Simulation summary

We ran r2SCAN on Na8Al6HSi6O26Br (P1) and found that its shear modulus μ is 30 GPa and its elastic modulus (E) is 76 GPa.
We ran the study of doping limits (r²SCAN, against HSE06's band edges) on AgCu2PSe4 (I-42m) and found that its n-type doping limit below the CBM is 0.81 eV, its lowest Fermi level attainable by p-type doping, referenced to the VBM is -0.75 eV and its minimum of the electron and hole doping limits is -0.75 eV.
We ran r2SCAN on the (100) surface of LiAlGe2P4 (I-4) and found that its γ_surf is 0.77 J/m².
When ordered GeTe0.25Se0.75 (P3m1) is calculated with r2SCAN, the ρ is 5.18 g/cc, the formation energy with respect to competing phases is 17 meV per atom and the cohesive energy per atom is 3.34 eV/atom.
When Fe7Co4Ga intermetallic (P4/mmm) is calculated with r2SCAN, the ρ is 8.26 g/cc, the formation energy with respect to competing phases is 48 meV per atom, the cohesive energy per atom is 4.68 eV/atom and the total density of states (TDOS) at EF is 0.64 per eV per atom.
When GdSc22TiTe12S24 (Pm) is calculated with r²SCAN+rVV10, the volume per atom is 24.9 Å3/atom.
We ran r2SCAN on wurtzite-derived Zn3WN4 and found that its shear modulus μ is 67 GPa and its elastic modulus (E) is 176 GPa.
When the (001) facet of cobalt vanadium oxide (CoVO4) (C2/m) (on: anion) is calculated with r²SCAN+U, the E_ads(H) on an anion is -1.79 eV.
We ran r2SCAN on senarmontite (diantimony trioxide) and found that its K0 is 17 GPa. Experiment gives it a bulk modulus of 20 GPa (powder, X-ray diffraction in a diamond anvil cell).
When lead tin oxide (PbSn9O20) (P2/m) is calculated with DD-RSH-CAM with spin-orbit coupling, the computed energy band gap is 3.71 eV.
When the (001) facet of Cd3TeI4 (I-4m2) is calculated with r²SCAN+rVV10, the γ_surf is 0.10 J/m².
When vanadium molybdenum oxide (V2Mo2O11) (P-1) is calculated with r²SCAN+rVV10, the net magnetization is 0.00 μ_B/atom.
When Na2ZnGeO4 (I-4) is calculated with HSE06, the computed energy band gap is 4.50 eV.
We ran r2SCAN on the (411) surface of TiPt8 (I4/mmm) and found that its electron work function is 5.28 eV.
When TaW4 (I4/m) is calculated with r2SCAN, the product of bulk resistivity and electron mean free path is 10.6 10⁻¹⁶ Ω m², the best-axis resistivity scaling figure of merit ρ0 × λ is 10.4 10⁻¹⁶ Ω m², the resistivity–mean free path product along the least favorable axis is 10.7 10⁻¹⁶ Ω m² and the net transport spin polarization along the majority-spin direction is 0.00 %.
When the (001) surface of Hf4TaN5 (I4/m) is calculated with r2SCAN, the γ_surf is 1.56 J/m².